DFT results

Formula	Space group	System	Theory	Remark	Result	experiment
AuCu intermetallic	Pm-3m, No. 221	-	PBEsol	-	formation energy per atom -0.05 eV/atom	AuCu (phase not stated): formation enthalpy -4.46 kcal/mol (298.15 K)
lutetium aluminum oxide (LuAlO3)	Imma, No. 74	-	r2SCAN+D3(BJ)-ATM	without LO-TO splitting	maximum zone-center phonon frequency (no LO-TO splitting) 783 cm⁻¹	-
TaTiMoRh intermetallic	P4mm, No. 99	-	vdW-DF3-opt2	-	formation energy per atom -0.46 eV/atom	-
AuIn2Pd2Sb	R-3m	-	r2SCAN	-	average DOS within approximately ±0.2 eV of the Fermi level 0.479 states/eV per atom; unscreened plasma energy averaged over polarisation directions 6.654 eV; ħω_p,ab 7.152 eV; free-carrier plasma energy in the c direction 5.523 eV; ρ × λ (directional average) 10.10 10⁻¹⁶ Ω m²; resistivity–mean free path product in the basal plane 9.345 10⁻¹⁶ Ω m²	-
Sn5SSe2Te2	R-3m, No. 166	-	PBEsol	-	V/N 27.5 Å^3/atom	-
AgPtPd2 intermetallic	P4/mmm, No. 123	-	SCAN	-	calculated band gap 0.00 eV	-
Cs2RuBrCl5	I4mm	-	MACE-MPA-0 (machine-learned potential)	-	polycrystalline shear modulus in the Voigt-Reuss-Hill approximation 4.25 GPa; Young's modulus E in the Hill approximation 10.87 GPa; largest normal-mode wavenumber at the simulation cell's Brillouin-zone center 285.3 cm⁻¹; enthalpy of mixing ΔH_mix from the Fm-3m end members Cs2RuBr6 and Cs2RuCl6 1.913 meV atom⁻¹; Voigt-Reuss-Hill Poisson ratio ν_VRH 0.281; polycrystalline longitudinal sound velocity 2.039 km/s	-
V5Pd	Cmmm	at 3 GPa	WC	-	average DOS within approximately ±0.2 eV of the Fermi level 0.904 states/eV per atom	-
Ge3Si2	R-3m, No. 166	(0001) biaxial strain, ε = +4.5%	PET-OMAD-S (machine-learned potential)	-	energy relative to the unstrained structure 41.35 meV atom⁻¹; mean biaxial stress (tension positive) 6.314 GPa	-
Cd5Se3Te2	Imm2	+0.8% biaxial strain in the (010) plane	r2SCAN	-	calculated Eg (direct) 0.928 eV	CdSe0.6Te0.4 (hexagonal, P63mc): band gap 1.55 eV (film, optical absorption)
LaAsO4	I41/amd, No. 141	constrained to the InAsO4 lattice	r2SCAN	-	frequency of the lowest Γ-point optical mode (negative values denote imaginary frequencies) -205.6 cm⁻¹; mean electronic dielectric constant ε∞ 3.562; polarization-averaged long-wavelength refractive index 1.887; birefringence (ne − no) 0.038	-
Hg2ZnCdSTe3	Amm2, No. 38	(001) biaxial strain, ε = -0.8%	HSE06	-	V/N 31.0 Å^3/atom	-